Calculated properties

compound & space group & system & functional & calculated VBM–CBM gap [eV] & observed \\
\hline
CsZn2BO3Cl2 & R32 & -1.5% biaxial strain in the (0001) plane & PBEsol & 3.82 & - \\
tetragonal BaAu2Sn2 & I4/mmm & - & SOGGA & 0.00 & - \\
HgF2 & Pnma & +3% uniaxial strain along [100] & HSE06 & 2.62 & - \\
cubic SrSiO3 & Pm-3m & uniaxial strain ∥ [110]: +1.5% & HSE06 & 4.47 & - \\
trigonal HgO & P3221 & +2.4% axial strain along [0001] at fixed cross-section & B3PW91 & 3.07 & unstrained HgO (Pnma): band gap 2.19 eV (photoconductivity) \\
tetragonal ZnCN2 & I-42d & under 4 GPa & PBEsol & 3.60 & ZnCN2 (I-42d) at ambient pressure: band gap 4.32 eV (indirect gap) \\
monoclinic AuVO3 & Cm & - & optB88-vdW & 1.15 & - \\
tetragonal Ca4ScGa5O13 & I-4 & - & HSE06 & 4.87 & - \\
orthorhombic LiTlCl2 & Cmcm & +3% biaxial strain in (010), no Poisson relaxation & LDA & 3.17 & - \\
orthorhombic Mg2SnZn2Te5 & Imm2 & at the lattice parameters of Cd2SnZn2Te5 & PBEsol & 0.96 & - \\
trigonal Pb2MgS3 & P-3m1 & at the lattice parameters of Pb2CdS3 & DD-r2SCANH & 1.40 & - \\
rhombohedral RbSr2TlI6 & R3 & - & PBEsol & 3.73 & - \\